Cr3Se4 [P-1], +3% biaxial strain in the (001) plane by DFT-PBEsol -> net moment 0.00 μB per atom
InSnP [No. 107] by SCAN+rVV10 -> energy of formation 0.21 eV per atom
Cu₇Ag₂ [No. 162], strained +4.5% in shear between [0001] and [11̄00] by MACE-MPA-0 (machine-learned potential) -> energy relative to the unstrained cell 3.093 meV/atom, shear stress 1.633 GPa
Ca₂Ni₆SnC [No. 166], +2.4% biaxial (0001) strain at constant perpendicular cell length by DFT (r2SCAN) -> mean distance to the nearest neighbour 2.179 Å, shortest distance from C to its first shell of neighbours 1.910 Å, longest distance from C to its first shell of neighbours 1.910 Å
Cd₃Sn₂S₃Te₂ [No. 160] by hybrid DFT (HSE06) (remark: doubtful: it includes the strain energy of another functional's geometry) -> energy of formation -0.38 eV per atom
Mn14FeCo [P4/mmm] by MEAM (force field) -> volume 12.3 Å³ per atom
RbPrSe₂ [No. 166], +1.6% biaxial strain parallel to (101̄0) by hybrid DFT (HSE06) -> net moment 0.50 μB per atom
SrCuF4 [Cmcm] by DFT-PBEsol -> energy of formation -2.67 eV per atom
Ti2Nb3Ru5 [P4/mmm], at 2.5 GPa by SOGGA -> density of states within about 0.2 eV of the Fermi level 0.884 states/eV per atom
iron monoboride [No. 63], parallel spins by DFT (LDA) -> largest spin moment on one atom 1.069 μB [experiment: FeB (Pnma): ordered moment 1.1 μB (for Fe, 4 K, magnetisation)]
TeAsCl [No. 156] by PET-MAD-S 1.6+D3(BJ) (machine-learned potential) -> volume 26.7 Å³ per atom
IrCo₂Ni₂ [No. 12] by DFT-PBEsol -> density of states within about 0.2 eV of the Fermi level 1.346 states/eV per atom, spin polarisation near the Fermi level -33.99 %, largest spin moment on one atom 1.588 μB
NbSn₂Se₆ [No. 12] by r2SCAN+D3(BJ) -> density of states within about 0.2 eV of the Fermi level 0.204 states/eV per atom
In4Bi [Cmce] by BLYP (remark: doubtful: it includes the strain energy of another functional's geometry) -> energy of formation 0.09 eV per atom
LaYO3 [P-6m2], -0.8% biaxial strain in the (0001) plane by hybrid DFT (HSE06) -> volume 20.2 Å³ per atom
BaCaHgP₂ [No. 1], P1-ordered, unlike-pair fraction 64% by LC-ωPBE -> theoretical band gap 5.28 eV
Zr₄Pt₄SnGeSi₂ [No. 6], uniaxial strain ∥ [001]: +1.2% by hybrid DFT (HSE06) -> lattice constant a 7.559 Å, lattice constant b 4.346 Å, lattice constant c 7.657 Å, density 9.777 g/cm³, mean distance to the nearest neighbour 2.637 Å, shortest distance from Ge to its first shell of neighbours 2.651 Å
Mn₂FeCoNi₂ [No. 156] by SOGGA -> energy of formation 0.13 eV per atom
Ag₅Li₃ [No. 123], 6 GPa by LAK -> density of states within about 0.2 eV of the Fermi level 0.307 states/eV per atom
Hf₄VS₉Te [No. 156], at the lattice parameters of Hf₄ZrS₉Te by r2SCAN+D3(BJ) -> net moment 0.07 μB per atom
C₃H₉In [No. 86], 1.5 GPa by HSE06+D3(BJ) -> theoretical smallest direct gap 5.218 eV
Pb₈S₅SeTe₂ [No. 10] by PET-MAD-S 1.6 (machine-learned potential) -> volume 29.1 Å³ per atom
Mo2S2SeTe [P3m1] by rev-vdW-DF2 -> theoretical smallest direct gap 1.208 eV
distorted-rutile niobium dioxide [No. 88], 1.5 GPa by PET-MAD-S 1.6 (machine-learned potential) (remark: without LO-TO splitting) -> top optical phonon 746 cm⁻¹